Simulation summary

CsMnBiCl6 (space group P312), neutral vacancy on the chlorine sublattice (V_Cl), 27-atom supercell, elemental reference states
functional: HSE06 hybrid DFT
ΔE_f: 2.7 eV

BaLaCuS3 (space group P21/m), (010) surface plane, 4.1 Å thick film
functional: BEEF-vdW
E_vac − E_VBM: 4.4 eV

PtTa2S6 (space group C2/m), 2D sheet, 1 monolayer
functional: HSE06+D3(BJ)
computed electronic band gap: 0.0 eV

NbMo2Se6 (space group Cm), 2D sheet, 1 monolayer
functional: r2SCAN+D3(BJ)
DOS near E_F (about ±0.2 eV): 0.468 states/eV per atom

Mg2ScBiO6 (space group R3), substitutional tin on the bismuth site (Sn_Bi), 1 out of 4
functional: PET-OMat-S+D3(BJ) (machine-learned potential)
substitution energy: -1.1 eV

epsilon-indium(II) selenide, substitutional molybdenum on the indium site (Mo_In) (site 2 of 2), 1 out of 16
functional: r2SCAN meta-GGA
computed widest DOS gap near the Fermi level E_F: 0.381 eV
computed ε(lowest unoccupied) − ε(highest occupied): 0.000 eV
expt.: undoped InSe (P-6m2): band gap = 1.31 eV (4 K, near-band-edge photoluminescence peak)

LiCa2NSe (space group C2/m)
functional: r2SCAN meta-GGA
lattice parameter along the a axis: 6.799 Å
unit-cell edge length b: 6.799 Å
unit cell dimension c: 4.008 Å
mass per unit volume: 3.228 g/cm^3
mean nearest-neighbor separation: 2.389 Å
mean separation ⟨d⟩ between lithium and its 2 closest neighbors: 2.004 Å

vacancy-ordered double perovskite rubidium hexabromotitanate(IV), substitutional indium on the titanium site (In_Ti), 1 out of 4
functional: DFT (PBEsol)
substitution energy: 3.3 eV

TaAs2 (tantalum diarsenide) (space group C2/m), neutral vacancy on the arsenic sublattice (V_As) (8-fold site), simulation box of 36 atoms
functional: r2SCAN meta-GGA
average outward movement of the atoms coordinating the defect site: 0.002 Å
displacement d_max of the most displaced host atom: 0.154 Å

AgInSe2 (AISe) (space group P3m1)
functional: r2SCAN meta-GGA
DOS near E_F (about ±0.2 eV): 0.165 states/eV per atom

In5N2As3 (space group Imm2)
functional: r2SCAN meta-GGA
DOS near E_F (about ±0.4 eV): 0.039 states/eV per atom

LaYO3 (lanthanum yttriate) (space group P6/mmm), (10-11) surface plane, 8.1 Å thick film
functional: HSE12
remark: doubtful: it includes the strain energy of another functional's geometry
γ_surf: 0.7 J/m2